Calculations on In4AsPSb2 (Pc) (2 + 2 superlattice) with AM05 yield a volume of 31 Å³/atom.

With PET-OMAD-S (machine-learned potential), we obtain for HgPbMg₂Se₄ (mercury lead magnesium selenide) (P3m1, No. 156) (periodic 2/2 multilayer) a volume of 30 Å³/atom.

Calculations on ordered HgTe₀.₅Se₀.₅ (P3m1, No. 156) (periodic 1/1 multilayer) with WC yield a volume of 32 Å³/atom.

With PET-OMat-S (machine-learned potential), we obtain for Hf2 N6 Nb1 V1 Zr2 (P3m1, No. 156) (periodic 1/1 multilayer) (remark: not the ground state) a volume of 11 Å³/atom.

Calculations on ordered Hf₀.₅Ti₀.₅ (P3̄m1, No. 164) (periodic 2/2 multilayer) with SCAN yield a volume of 19 Å³/atom.

With GGA-PBEsol, we obtain for rock-salt AgCl (Fm3̄m, No. 225) a volume of 20 Å³/atom. As measured, it has a volume of 21.33 Å³/atom (diffraction).

Calculations on C1 Hf1 N1 Ti1 (C2/m, No. 12) (periodic 1/1 multilayer) with PET-OMat-S (machine-learned potential) yield a volume of 11 Å³/atom.

With SevenNet-l3i5 (machine-learned potential), we obtain for Pb₂HfZrO₆ (lead hafnium zirconium oxide) (P4mm, No. 99) (periodic 1/1 multilayer) a volume of 15 Å³/atom.

With MACE-MPA-0 (machine-learned potential), we obtain for Ge2 Hf1 Si2 V2 Zr1 (Pmm2, No. 25) (periodic 1/1 multilayer) (remark: doubtful: it relaxed to a cell whose proportions differ from the given one's by over 8%) a volume of 17 Å³/atom.

Calculations on Li1 Na1 Sb2 Se4 (Pmm2, No. 25) (periodic 1/1 multilayer) with MACE-MPA-0 (machine-learned potential) yield a volume of 25 Å³/atom.

Calculations on intermetallic FeCoPt₄Ni₂ (Pmmm, No. 47) (periodic 1/1 multilayer) with PET-OMat-S (machine-learned potential) yield a volume of 13 Å³/atom.

Calculations on Co1 Ge1 La2 Mn1 Si1 (Pmm2, No. 25) (periodic 1/1 multilayer) with GGA-PBEsol yield a volume of 20 Å³/atom.

With PET-OMat-S+D3(BJ) (machine-learned potential), we obtain for Cd1 S1 Se1 Te2 Zn3 (P3m1, No. 156) (periodic 2/2 multilayer) a volume of 26 Å³/atom.

With GGA-PBE, we obtain for intermetallic TiRuNiAl (P4mm, No. 99) a volume of 14 Å³/atom.

With GGA-PBEsol, we obtain for Cd4TeSSe2 (P3m1) (1 + 1 superlattice) a volume of 29 Å³/atom.

Calculations on Nb6IrAu (P-4m2) (2 + 2 superlattice) with PET-MAD-S 1.6 (machine-learned potential) yield a volume of 17 Å³/atom.

With vdW-DF-C09, we obtain for ordered Ta₀.₅Nb₀.₅W₂ (Cmme, No. 67) (periodic 2/2 multilayer) a volume of 16 Å³/atom.

With GGA-PBEsol, we obtain for As1 Bi1 Ga4 P1 Sb1 (Cm, No. 8) (periodic 1/1 multilayer) a volume of 26 Å³/atom.

Calculations on ordered ZnSe₀.₅S₀.₅ (P3m1, No. 156) (periodic 4/4 multilayer) with GGA-PBEsol yield a volume of 21 Å³/atom.

With PET-MAD-S 1.6 (machine-learned potential), we obtain for C1 F1 La1 Y1 (R3m, No. 160) (periodic 1/1 multilayer) a volume of 18 Å³/atom.

Calculations on TaNbCN (P-6m2) (4 + 4 superlattice) with GGA-PBEsol yield a volume of 11 Å³/atom.

Calculations on Mg3S2Se (R3) with PET-MAD-S 1.6 (machine-learned potential) yield a volume of 24 Å³/atom.

Calculations on wurtzite AlAs with rev-vdW-DF2 yield a volume of 23 Å³/atom. Measurements on AlAs (F-43m) find a volume of 22.67 Å³/atom (diffraction).

Calculations on TiCrN₂ (titanium chromium nitride) (P4/nmm, No. 129) (periodic 4/4 multilayer) with MACE-MPA-0 (machine-learned potential) (remark: not the ground state) yield a volume of 9 Å³/atom.

With PET-OMat-S (machine-learned potential), we obtain for C1 N1 Ta1 V1 (Pmn2₁, No. 31) (periodic 1/1 multilayer) a volume of 10 Å³/atom.

With SevenNet-0 (machine-learned potential), we obtain for Hg2 S1 Se1 Te2 Zn2 (P3m1, No. 156) (periodic 2/2 multilayer) a volume of 29 Å³/atom.

With SevenNet-l3i5 (machine-learned potential), we obtain for intermetallic Sc₂TaNbRu₄ (P4/mmm, No. 123) (periodic 1/1 multilayer) a volume of 16 Å³/atom.

With revPBE, we obtain for Ge1 Hg2 O6 Pb1 (R32, No. 155) (periodic 2/2 multilayer) a volume of 13 Å³/atom.

With SevenNet-0 (machine-learned potential), we obtain for LaLuTa₂O₈ (lanthanum lutetium tantalum oxide) (P1̄, No. 2) (periodic 2/2 multilayer) a volume of 13 Å³/atom.

With MACE-MPA-0 (machine-learned potential), we obtain for ordered Cd₀.₅Zn₀.₅Te (P3m1, No. 156) a volume of 33 Å³/atom.

Calculations on intermetallic TiWAl₂Co₂ (P4̄m2, No. 115) (periodic 2/2 multilayer) with GGA-PBE yield a volume of 13 Å³/atom.

Calculations on Cd2 Pb2 S1 Se2 Te1 (Pc, No. 7) (periodic 2/2 multilayer) with GGA-PBEsol yield a volume of 27 Å³/atom.